We ran r²SCAN on PtSnSr (P4/nmm) and found that its volume is 27.1 Å³/atom. Experiment gives PtSnSr (Pnma) a volume of 23.97 Å³/atom (diffraction).
When AgInMnS₃ (P1) is calculated with GGA-PBEsol, the volume is 22.4 Å³/atom.
We ran HSE on Ga3B4P7 (I-4m2) and found that its formation energy is -0.27 eV/atom.
When Ti6ZnGa (Pm-3) is calculated with GGA-PBEsol, the formation energy is -0.26 eV/atom.